Calculated properties

Formula	Space group	System	Theory	Result	lab value
trigonal HfMo₃Se₂Te₆	P3m1	-	LDA	electronic density of states near the Fermi level (within about 0.4 eV) 0.265 states/eV per atom	-
TaRhCu2Ni2	Imm2	-	r2SCAN	cell volume per atom 12 Å^3/atom	-
tetragonal intermetallic TaPt₃	I4/mmm	-	r2SCAN	lowest optical phonon frequency at Γ (imaginary shown as negative) 73.02 cm^-1	-
monoclinic intermetallic Fe₂Au₆Ni	C2/m	-	r²SCAN+SOC	net magnetization 0.8 μ_B/atom	-
trigonal Sn₂TaSe₄Te₂	P3m1	-	r²SCAN+rVV10	cell volume per atom 27 Å^3/atom	-
orthorhombic ordered Zn₀.₂Hg₀.₈S₀.₄Se₀.₆	Imm2	on the lattice of CdHg4S2Se3	HSE06	theoretical band gap Eg 0.3 eV	-
cubic Rb₂CoF₆ (rubidium cobalt fluoride)	Fm3̄m	-3.6% uniaxial strain along [001], other dimensions held	r2SCAN	net magnetization 0.6 μ_B/atom	-
Te	R-3	at 1 GPa	HSE06	cell volume per atom 34 Å^3/atom	Te (P3121) at ambient pressure: volume = 33.99 Å³/atom (diffraction)
trigonal WMo₂O₈ (tungsten molybdenum oxide)	P3̄m1	+1% biaxial strain in the (001) plane	rev-vdW-DF2	unit cell dimension c 6.001 angstrom; mass per unit volume 4.889 g/cm³; mean NN distance 1.801 angstrom; shortest W nearest-neighbour distance 1.948 angstrom; distance from W to its farthest first-shell neighbor 1.948 angstrom; out-of-plane strain normal to (001) -2.052 %	-
trigonal Ac₂O₃ (actinium oxide)	P3̄m1	-1% biaxial strain in the (0001) plane	HSE06	theoretical band gap Eg 5.0 eV	-
Y3NiLiCuAl3	P-62c	-	CHGNet 0.3.0 (machine-learned potential)	cell volume per atom 20 Å^3/atom	-
monoclinic Cu₂NiSnO₄ (copper nickel tin oxide)	P2/m	spins 90° spiral	r2SCAN	largest single-site spin moment (m_max) 1.633 μ_B; energy relative to the FM-initialized state -2.785 meV per Ni atom	-